Calculated properties

We ran DFT-PBE on Al3PAs2 (space group I-4m2) and found that its volume is 22.6 Å³ per atom.
When GaTlCs2Cl3F3 (space group R3m, No. 160) is calculated with DFT-PBE, the volume is 26.5 Å³ per atom.
When Ge3Si3N8 (space group Pm) (at 4 GPa) is calculated with DFT-PBEsol, the hole mass (harmonic mean over directions) is 1.293 m_e.
We ran EAM (force field) on the Ni-Cu-Al compound NiCuAl (space group P3m1, No. 156) (remark: doubtful: it relaxed to a cell whose proportions differ from the given one's by over 8%) and found that its bulk modulus is 67 GPa.
We ran RPBE on NbNaOH3 (space group P-1, No. 2) and found that its density of states within about 0.4 eV of the Fermi level is 0.163 states/eV per atom.
We ran DFT-PBE on HfZr2N3 (space group Immm) and found that its energy of formation is -1.80 eV per atom.
We ran PBE0 on Cs6OBr4 (space group R-3c) (-2.25% biaxial strain in the (10-10) plane) and found that its calculated smallest direct gap is 3.847 eV.
We ran mBJ on lithium cerium oxide (Li8CeO6) (space group R-3, No. 148) and found that its hole mass (harmonic mean over directions) is 2.676 m_e.
We ran DFT (LDA) on an ultrathin sheet of HfS2 (hafnium disulphide) and found that its electron affinity is 5.40 eV.
We ran PET-MAD-S 1.6 (machine-learned potential) on chalcopyrite copper indium telluride and found that its energy of formation is -0.37 eV per atom. As measured, it has a formation enthalpy of -107.1 kJ/mol.
We ran LAK on barium strontium cobalt oxide (BaSr2Co3O6) (space group C2, No. 5) and found that its density of states within about 0.4 eV of the Fermi level is 0.147 states/eV per atom, its spin polarisation near the Fermi level is -99.87 % and its largest spin moment on one atom is 2.581 μB.
When Heusler NiCo2Ge (space group Fm-3m, No. 225) is calculated with DFT-r2SCAN, the net moment is 0.85 μB per atom.
We ran HSEsol on ZnCd4Se4Te (space group R3m, No. 160) (uniaxial strain ∥ [0001]: +2%) and found that its calculated band gap is 0.49 eV.
When gallium aluminum nitride (GaAl2N3) (space group Cm, No. 8) (Cm chemical order, 39% hetero-pairs) is calculated with DFT-PBEsol, the calculated smallest direct gap is 3.069 eV. In the lab, GaAl2N3 (alloy, P63mc) shows a band gap of 4.87 eV (film, optical transmittance and reflectance).
We ran DFT-r2SCAN on tantalum niobium vanadium nitride (TaNbV2N4) (space group Pmm2, No. 25) (remark: doubtful) and found that its density of states within about 0.2 eV of the Fermi level is 0.088 states/eV per atom.
When corundum-type In2O3 (space group R-3c) is calculated with DFT (LDA), the calculated smallest direct gap is 1.347 eV. As measured, In2O3 (Ia-3) has an optical gap of 3.7 eV (roughly, the onset of strong absorption, above a weak onset, at an unstated temperature).
When Na2NBr (space group P-6m2, No. 187) is calculated with PET-MAD-S 1.6 (machine-learned potential), the elastic constant C11 is 16.41 GPa, the elastic constant C12 is 30.02 GPa, the elastic constant C13 is 4.75 GPa, the elastic constant C33 is 47.17 GPa and the elastic constant C44 is 8.74 GPa.
We ran DFT-PBEsol on the In-Ga-Bi compound InGaBi2 (space group R3m, No. 160) and found that its volume is 35.4 Å³ per atom.
When P2TaNbO8 (space group Pm, No. 6) is calculated with DFT-PBE (remark: doubtful), the hole mass (harmonic mean over directions) is 4.097 m_e.
When Ca2NH (calcium nitride hydride) (space group P-3m1, No. 164) (shear strain of +1.5% between the [11-20] and [1-100] directions) is calculated with PW91 (remark: without LO-TO splitting), the top optical phonon is 757 cm⁻¹.
When rutile tungsten dioxide (under biaxial strain of +1.2% in the (001) plane) is calculated with DFT-PBE, the volume is 11.3 Å³ per atom. As measured, unstrained WO2 (P21/c) has a volume of 11.09 Å³/atom (diffraction).
When Al5BP6 (space group Cm, No. 8) is calculated with PET-OMat-S (machine-learned potential), the shear modulus (Hill average) is 55.32 GPa and the Young's modulus (Hill average) is 137.8 GPa.
We ran DFT-PBE on half-Heusler FeTaSb and found that its static permittivity is 36.8.
When the Fe-Co-Ni compound Fe2CoNi (space group Cm, No. 8) is calculated with DFT-PBE, the shortest distance from Ni to its first shell of neighbours is 2.495 Å and the longest distance from Ni to its first shell of neighbours is 2.595 Å.